Calculated properties

vdW-DF3-opt2 run on Hg2P2Se6 (C2/m, No. 12) finished: atomic volume = 25.4 Å3/atom [measured: Hg2P2Se6 (C2/c): volume 25.06 Å³/atom (diffraction)]
DFT-r2SCAN run on Li3VSe4 (P-43m, No. 215) finished: atomic volume = 29.2 Å3/atom
DFT-r2SCAN run on La3GaO (Pm-3m, No. 221) finished: atomic volume = 25.1 Å3/atom
r2SCAN+rVV10 run on Cs2NaBAs2 (C2/m, No. 12) finished: atomic volume = 33.4 Å3/atom
DFT-r2SCAN run on Na3Sm2(BO3)3 (Ama2) finished: atomic volume = 11.6 Å3/atom
DFT-r2SCAN run on Na2LiP (F-43m, No. 216) finished: atomic volume = 18.0 Å3/atom
r2SCAN+D4 run on HgScSBr (Pmmn, No. 59) finished: atomic volume = 28.3 Å3/atom
DFT-r2SCAN run on 4Hb-tantalum(IV) selenide finished: atomic volume = 23.1 Å3/atom [measured: volume 21.67 Å³/atom (diffraction)]
DFT-HSE06 run on GaAlO3 (R32) finished: atomic volume = 9.0 Å3/atom
r2SCAN+rVV10 run on BaBiBr (I4/mmm, No. 139) finished: atomic volume = 34.9 Å3/atom
DFT-r2SCAN run on KPd3HgS2 (R-3m, No. 166) finished: atomic volume = 23.8 Å3/atom
r2SCAN+rVV10 run on Hg2SnBr6 (C2/m, No. 12) finished: atomic volume = 32.0 Å3/atom
DFT-HSE06 run on Mg4H7F (Cm, No. 8) finished: atomic volume = 15.8 Å3/atom
r2SCAN+rVV10 run on RbAgSe (Cmcm, No. 63) finished: atomic volume = 31.1 Å3/atom
rev-vdW-DF2 run on TlIrCl6 (R-3) finished: atomic volume = 23.6 Å3/atom
DFT-HSE06 run on Zn6SiO8 (I-42m, No. 121) finished: atomic volume = 12.1 Å3/atom
DFT-PBE run on CuTa2Se4 (Pm, No. 6) finished: atomic volume = 21.1 Å3/atom
DFT-r2SCAN run on Nb2SnB (P63/mmc, No. 194) finished: atomic volume = 16.4 Å3/atom
r2SCAN+rVV10 run on tantalum digermanide (TaGe2) (Fddd, No. 70) finished: atomic volume = 17.9 Å3/atom [measured: TaGe2 (P6222): volume 15.79 Å³/atom (diffraction)]
DFT-r2SCAN run on Sc4Pt3 (P4/mmm, No. 123) finished: atomic volume = 19.7 Å3/atom
DFT-r2SCAN run on Th3C2As (P-3m1, No. 164) finished: atomic volume = 21.9 Å3/atom
r2SCAN+rVV10 run on chromous chloride (CrCl2) (Pnnm, No. 58) finished: atomic volume = 22.1 Å3/atom [measured: volume 22.88 Å³/atom (diffraction)]
DFT-r2SCAN run on Na3AlTa2O8 (Pmc21) finished: atomic volume = 11.9 Å3/atom
DFT-r2SCAN run on SrLaNi4As2P2 (P4/mmm) finished: atomic volume = 16.9 Å3/atom
r2SCAN+rVV10 run on SrAg4Sb2 (R-3m, No. 166) finished: atomic volume = 23.0 Å3/atom [measured: volume 23.19 Å³/atom (295 K, diffraction)]
DFT-r2SCAN run on ScCoGa5 (P4/mmm, No. 123) finished: atomic volume = 15.8 Å3/atom
DFT-r2SCAN run on Li2Zn2TlP3 (Imm2, No. 44) finished: atomic volume = 18.4 Å3/atom
r2SCAN+rVV10 run on cesium lead trifluoride (CsPbF3) (Amm2, No. 38) finished: atomic volume = 21.6 Å3/atom [measured: CsPbF3 (Pm-3m): volume 21.77 Å³/atom (diffraction)]
r2SCAN+rVV10 run on K3AuCd2Sn2 (C2/m, No. 12) finished: atomic volume = 32.2 Å3/atom
DFT-r2SCAN run on Mg2AuGa3 (P63/mmc, No. 194) finished: atomic volume = 17.7 Å3/atom
DFT-r2SCAN run on Re2AlSi (P4/mmm) finished: atomic volume = 13.6 Å3/atom
DFT-r2SCAN run on AgCuBr2 (P-4m2) finished: atomic volume = 26.2 Å3/atom